Calculated properties

PBE predicts that the (112̄0) surface of trigonal Cd1 Hg1 S1 Te1 in No. 156 (4.4 Å slab) (remark: doubtful: it includes the strain energy of another functional's geometry) has a surface energy of 0.08 J/m2.
PBEsol gives the (001) surface of bcc Fe in Im-3m (11.2 Å film) a surface energy of 3.04 J/m2. In the lab, Fe (Im-3m) shows a mean surface energy of 2 J/m².
LDA gives the (010) surface of RhCo2 in Immm (9.0 Å film) a calculated band gap of 0.00 eV.
PBE predicts that a thin (001)-oriented layer of Co1 Ni1 Pt1 (~13 Å thick ({0001} of the parent hexagonal lattice), outermost Pt replaced by Pd) has a density of states within about 0.2 eV of the Fermi level of 1.284 states/eV per atom, a spin polarisation near the Fermi level of -72.89 % and a largest spin moment on one atom of 1.899 μB.
r²SCAN predicts that Sc2MnSe4 in Fd-3m has a largest spin moment on one atom of 4.388 μB. As measured, it has an ordered moment of 3.57 μB (for Mn, 1.25 K, neutron powder diffraction).
PBEsol predicts that Ir(Co) in hexagonal Co1 Ge2 Mn1 in No. 191 (1 of 9 replaced) has a lattice constant a of 4.991 Å, a lattice constant c of 7.836 Å, a mean distance from the doped site to its 10 nearest neighbours of 2.546 Å and a change in volume per atom of 1.614 %.
PET-OMat-S+D3(BJ) (machine-learned potential) predicts that the (112̄0) surface of wurtzite cadmium sulfide in No. 186 (8.2 Å slab) has a surface energy of 0.51 J/m2.
PBE gives the (100) surface of orthorhombic ordered In₀.₈Al₀.₂P in No. 44 (4.1 Å slab) a mean distance to the nearest neighbour of 2.436 Å, a distance between the film's outermost nuclei of 2.694 Å and a shortest distance between two atoms of 2.310 Å.
SCAN predicts that v(Al)⁰ (site 2 of 3) in rhombohedral ordered In₀.₅Al₁.₅O₃ in No. 146 (cell size N_atoms = 40) has a calculated widest gap near the Fermi level of 3.373 eV and a calculated gap between filled and empty levels of 0.132 eV.
PET-OMAD-S (machine-learned potential) predicts that trigonal Al2 Ca1 Pb1 Si1 in No. 156 has a lowest optical phonon at the zone centre (negative if imaginary) of 65.39 cm⁻¹.
PBEsol gives v(Ga)⁰ (site 1 of 2) in hexagonal Ag3 Ga2 Li3 in No. 187 (24 atoms per supercell, pure elements as reference) a formation energy of 0.81 eV.
PBE predicts that the (112̄0) surface of rhombohedral Li2 Nb1 O6 Sb1 in No. 148 (10.4 Å slab) has a mean distance to the nearest neighbour of 1.937 Å, a distance between the film's outermost nuclei of 9.925 Å and a shortest distance between two atoms of 1.773 Å.
rSCAN gives a thin (110)-oriented layer of Ge1 Si1 W1 (thickness ≈ 12 Å) a density of states within about 0.2 eV of the Fermi level of 0.571 states/eV per atom.
PBE predicts that a thin (110)-oriented layer of magnesium oxide (MgO) (thickness ≈ 7 Å, Zn substituted for the outermost Mg) has a calculated band gap of 0.99 eV.
PBE+U gives the (100) surface of tetragonal Gd1 P2 Pd2 in No. 139 (8.2 Å slab) a magnetic moment of 1.44 μB/atom.
LDA predicts that the (10-10) surface of ScRuGe in P-62m (11.9 Å film) has a density of states within about 0.2 eV of the Fermi level of 0.590 states/eV per atom.
PBE predicts that V substituting for W in tetragonal WSi2 in I4/mmm (11.1% V) has a lattice constant a of 3.222 Å, a lattice constant c of 7.873 Å, a mean distance from the doped site to its 10 nearest neighbours of 2.600 Å and a change in volume per atom of -0.605 %.
PBE gives Mo(Cr) in Z-phase NbCrN (1 of 8 replaced) a lattice constant a of 3.033 Å, a lattice constant c of 7.433 Å, a mean distance from the doped site to its nearest neighbour of 2.131 Å and a change in volume per atom of 1.463 %.
PBE+D3 predicts that Sb substituting for Se (site 3 of 3) in InGa3TeSe3 in P3m1 (1 in 12) (remark: doubtful) has a net spin moment of the cell of 0.000 μB and a largest spin moment on one atom of 0.000 μB.
PBEsol gives Srᵢ⁰ in trigonal Mo1 O6 Sn1 Sr1 in No. 149 (27 atoms per supercell, pure elements as reference) (remark: doubtful) a formation energy of -2.26 eV.
LDA gives tetragonal Ca2 O6 Ti1 Zr1 in No. 87 a volume of 11.7 Å³/atom.
PBE predicts that O(C) (next to 2 Nb and 4 Ta) in monoclinic C1 N1 Nb1 Ta1 in No. 6 (with 12.5% oxygen) has a density of states within about 0.4 eV of the Fermi level of 0.425 states/eV per atom.
HSE06@PBE gives the (010) surface of monoclinic Ga2S3 in Cc (6.4 Å film) an electron affinity of 3.65 eV.
PBEsol gives the (001) surface of orthorhombic Pt1 Sn4 in No. 68 (6.4 Å slab) a density of states within about 0.2 eV of the Fermi level of 0.503 states/eV per atom.
HSE06 predicts that a neutral Si-on-C antisite (site 2 of 8) in HfSi7C8 in Pm (32-atom cell) has a calculated widest gap near the Fermi level of 1.367 eV and a calculated gap between filled and empty levels of 1.367 eV.
LAK gives a freestanding sheet of Bi5 Sb1 Te9 an electron affinity of 4.15 eV.
r²SCAN predicts that a neutral Hf vacancy (site 1 of 2) in Hf3ZrC4 in Pmmm (32-atom cell, from the pure elements) has a formation energy of 9.50 eV.
LDA predicts that a neutral Te vacancy (next to 3 Cr) in MoCrTe4 in P-6m2 (24-atom cell, from the pure elements) (remark: doubtful: it includes the strain energy of another functional's geometry) has a formation energy of 1.36 eV.
LDA gives trigonal Cd1 Cl6 Pb2 in No. 162 a formation energy of -1.42 eV/atom.
HSE06 predicts that the (001) surface of tetrarooseveltite (bismuth arsenate) (11.6 Å slab) has an electron affinity of 4.26 eV.
PBEsol gives a freestanding sheet of α-germanium selenide in No. 62 (1L) an ionization potential of 4.55 eV. Experimentally, GeSe (orthorhombic layered, Pnma) has an ionisation energy of 5.48 eV (XPS).
PET-OMat-S (machine-learned potential) predicts that Hf(Zr) in orthorhombic ordered Zr₀.₅Ti₀.₅Si₂ in No. 22 (1 of 6 replaced) has a substitution energy of 0.17 eV.